Computed values

3C-silver was studied in DFT (PBE), where its volume per atom equals 17.9 Å³ per atom. In experiments on it, the volume is 17.05 Å³/atom (293 K, diffraction).

Within Stillinger-Weber (force field), monoclinic Cd2Zn2Se3Te (Cm) (-4.5% biaxial strain in the (001) plane) is found to have a volume per atom of 25.2 Å³ per atom.

rhombohedral ordered Sn0.25Si0.75 (R3m) was studied in DFT (PBEsol), where its volume per atom equals 23.3 Å³ per atom.

Within DFT-LDA, monoclinic Nb4SiCN2 (C2/m) is found to have a volume per atom of 13.0 Å³ per atom.

Within rev-vdW-DF2, trigonal WSSe (P-3m1) is found to have a volume per atom of 19.2 Å³ per atom.

monoclinic Hf4PtZn (C2/m) was studied in DFT (PBEsol), where its volume per atom equals 19.1 Å³ per atom.

Within PET-MAD-S 1.6 (machine-learned potential), TiSiC2 (R3m) is found to have a volume per atom of 11.7 Å³ per atom.

akimotoite (magnesium metasilicate) was studied in DFT (PBE), where its volume per atom equals 9.1 Å³ per atom. Experimentally, it has a volume of 8.75 Å³/atom (diffraction).

cubic Nb6AlP (Pm-3) was studied in PET-OMAD-S (machine-learned potential), where its volume per atom equals 16.3 Å³ per atom.

rhombohedral Hg2Zn3S4Se (R3m) was studied in PET-MAD-S 1.6 (machine-learned potential), where its volume per atom equals 22.6 Å³ per atom.

tetragonal ordered GeTe0.5S0.5 (P4/mmm) was studied in CHGNet 0.3.0 (machine-learned potential), where its volume per atom equals 24.0 Å³ per atom.

rhombohedral BaSrLaRuO6 (R3) was studied in SevenNet-l3i5+D3(BJ) (machine-learned potential), where its volume per atom equals 15.4 Å³ per atom.

Within MACE-MPA-0 (machine-learned potential), HfNbO4 (P-4m2) is found to have a volume per atom of 11.1 Å³ per atom.

Within DFT (PBE), Cd2HgZnS4 (P3m1) is found to have a volume per atom of 24.8 Å³ per atom.

rhombohedral ordered Al0.5Ga0.5N (R-3m) was studied in PET-OMat-S (machine-learned potential), where its volume per atom equals 9.1 Å³ per atom.

orthorhombic In2GaP2As (Imm2) was studied in SevenNet-0 (machine-learned potential), where its volume per atom equals 25.3 Å³ per atom.